Simulation summary

MgZnSe2 (Pmn2_1, no. 31), (100)-oriented surface, 10.2 Å film
functional: HLE17
IP: 7.4 eV

HfGaS (P4/nmm, no. 129), V_Ga^0, 24-atom cell
functional: r2SCAN+SOC
DOS within ~0.4 eV of EF: 0.292 states/eV per atom

WVO4 (P-42_1m, no. 113), (001)-oriented surface, 11.1 Å film
functional: rMS-RPBEl
DOS within ~0.2 eV of EF: 0.149 states/eV per atom
degree of spin polarisation around EF: 28.90 %
largest local magnetic moment (spin contribution): 1.907 Bohr magnetons

double perovskite La2ZnTiO6
functional: DFT (r2SCAN)
cell volume per atom: 12 Å³ per atom
measured: volume = 12.33 Å³/atom (diffraction)

Rh4InSe8 (F-43m, no. 216), (001)-oriented surface, 15.8 Å film
functional: DFT-LDA
remark: doubtful: it includes the strain energy of another functional's geometry
specific surface energy: 0.5 J/m2

NbCr2W2 (Cm)
functional: DFT (r2SCAN)
calculated density: 12.86 g/cm³
average nearest-neighbor distance: 2.604 Å
lattice constant a: 12.68 Å
b-axis lattice constant: 4.354 Å
c-axis lattice parameter: 5.326 Å
β angle of the conventional unit cell: 97.73 deg

MoRh4 (I4/m, no. 87), (110)-oriented surface, 4.3 Å film
functional: DFT (PBEsol)
E_vac − EF: 4.7 eV

MgYCuP2 (P3m1, no. 156), (11-20)-oriented surface, 12.0 Å film
functional: r2SCAN+D3(BJ)
calculated band gap: 0.8 eV

Sr6SeTe5 (C2/m, no. 12)
functional: DFT (PBEsol)
remark: without LO-TO splitting
top zone-centre optical mode: 152 cm^-1

Zr10Si7 (P-31m), neutral Zr vacancy (site 1 of 3), 34-atom cell
functional: BEEF-vdW
DOS within ~0.4 eV of EF: 0.621 states/eV per atom

Be2HgZnTe4 (P3m1), (11-20) surface, 4.2 Å film
functional: DFT (r2SCAN)
electron affinity χ: 3.2 eV

Ta2S3, (110)-cut slab, about 11 Å thick, with Mo for the outermost Ta
functional: DFT (r2SCAN)
E_vac − EF: 3.6 eV